DFT results

When tetragonal LaCuOSe in #129 is calculated with PBEsol, the lattice parameter a is 4.016 Å and the cell parameter along the c axis is 8.640 Å. Experimentally, it has a = 4.066, c = 8.812 Å.